{"compound": "pyrite-type SiP2", "space_group": "Pa-3", "experiment": "volume 15.28 Å³/atom (diffraction)", "method": "PBE+D3", "volume [Å^3/atom]": 15}
{"compound": "cubic SrTiO3", "space_group": "Pm-3m", "method": "LDA", "remark": "the highest of several", "LO phonon frequency at Γ [cm^-1]": 790}
{"compound": "Cs2Sb", "space_group": "Pnma, no. 62", "experiment": "volume 46.27 Å³/atom (diffraction)", "method": "optB86b-vdW", "volume [Å^3/atom]": 47}
{"compound": "platinum(IV) selenide", "space_group": "P-3m1, no. 164", "method": "PBE0", "remark": "it relaxed far from the starting structure; the highest polar mode's", "long-wavelength transverse optical (TO) phonon frequency [cm^-1]": 244}